Simulation summary

Q: What does PBE give for TiNbB4 (space group Immm)?
A: The volume per atom is 9.0 Å^3/atom.

Q: What does PBE give for the (11-20) face of AuFeSe$_{2}$ (space group R3m) (8.2 Å thick film) (remark: doubtful: the cells may differ in a second way, such as a distortion that only some of them made, so their differences needn't come from the stated change)?
A: The work function Φ is 5.15 eV.

Task: estimate the PBEsol result for the (010) face of HfSi$_{2}$Ti (space group Pmn2$_{1}$) (13.3 Å thick film).
Answer: work function Φ 2.82 eV

Task: estimate the PBE result for S$_{\mathrm{N}}$ in Ge$_{2}$N$_{4}$Si (space group I-42d) (on 1 of 16 sublattice sites).
Answer: energy of substitution 3.15 eV

Task: estimate the PBE+D3(BJ) result for V$_{\mathrm{Cu}}^{0}$ in vulcanite (CuTe) (space group Pmmn) (calculated in a cell of 32 atoms).
Answer: average outward movement of the atoms coordinating the defect site -0.088 Å and largest host-atom relaxation distance 0.165 Å

Q: What does HSE06 give for a sheet of SnGeTe2?
A: The calculated E$_{gap}$ is 1.27 eV.

Q: What does r2SCAN give for a (001) surface slab of FeNi (around 9 Å thick, {110} surface in the parent cubic setting, substitutional Ru on the outermost Fe sites)?
A: The work function Φ is 4.33 eV.

Task: estimate the PBE result for K2NaNb3O9 (space group P3m1).
Answer: cell parameter a 5.699 Å and unit cell dimension c 7.022 Å

Task: estimate the PBE result for the (110) face of half-Heusler CoSbZr (4.3 Å thick film).
Answer: electron affinity (EA) 3.68 eV

Task: estimate the PBE result for the (100) face of GaGeMn (space group P4/nmm) (3.9 Å thick film).
Answer: magnetic moment 1.07 μB/atom

Task: estimate the r2SCAN+D3(BJ) result for P$_{\mathrm{S}}$ (site 5 of 5) in S$_{5}$Se$_{3}$Sn$_{4}$ (space group P1) (on 1 of 10 sublattice sites) (remark: doubtful: it includes the strain energy of another functional's geometry).
Answer: energy of substitution 2.41 eV

Task: estimate the PBEsol result for Co2Ta3Nb3S12 (space group P321).
Answer: ΔE$_{f}$ -1.12 eV/atom

Task: estimate the PBE result for AlAsIn$_{3}$P$_{2}$Sb (space group Ima2).
Answer: volume per atom 27.9 Å^3/atom

Task: estimate the LDA result for a two-dimensional structure of GaInSe$_{2}$ (space group P3m1) (1-layer).
Answer: ΔE$_{f}$ -0.47 eV/atom

Task: estimate the PBEsol result for the (100) face of Mo$_{2}$Ta (space group Fmmm) (7.9 Å thick film).
Answer: DOS near E$_{F}$ (about ±0.2 eV) 1.125 states/eV per atom

Q: What does GFN1-xTB (tight binding) give for C$_{5}$Si$_{4}$Ti (space group Imm2)?
A: The volume per atom is 11.3 Å^3/atom.

Q: What does EAM (force field) give for Fe$_{4}$NiPd$_{3}$Pt$_{4}$ (space group P1)?
A: The transverse acoustic velocity v$_{T}$ in polycrystalline form is 2.037 km s⁻¹ and the θ$_{D}$ from the mean sound velocity is 289.1 K.

Q: What does LDA give for Cs2SnPbCl3Br3 (space group Pm)?
A: The hole eff. mass (directional harmonic avg.) is 0.193 m₀.

Task: estimate the PBE result for the (110) face of Au (space group Fm-3m) (13.3 Å thick film).
Answer: mean distance to the closest neighbouring atom 2.889 Å, vertical distance between the film's topmost and bottommost nuclei 11.60 Å and shortest interatomic distance 2.865 Å

Task: estimate the LDA result for the (311) face of AuGe$_{2}$ (space group Fm-3m) (9.3 Å thick film).
Answer: surface energy 0.84 J/m²

Q: What does PET-OMat-S (machine-learned potential) give for Pd3Au2Ag (space group Amm2)?
A: The ΔE$_{f}$ is -0.07 eV/atom.

Q: What does PBEsol+D3 give for the (110) face of tetragonal C$_{2}$Ca (13.5 Å thick film)?
A: The electron affinity (EA) is 3.60 eV.

Task: estimate the PBEsol result for LiFeP (space group P4/nmm).
Answer: cell parameter a 3.648 Å, unit cell dimension c 5.824 Å, mass density 4.016 g cm⁻³, mean distance to the closest neighbouring atom 2.327 Å and shortest interatomic distance 2.189 Å
In experiments on it, a = 3.696 Å (single crystal).

Q: What does Stillinger-Weber (force field) give for Cd$_{2}$STe (space group P-4m2)?
A: The volume per atom is 29.1 Å^3/atom.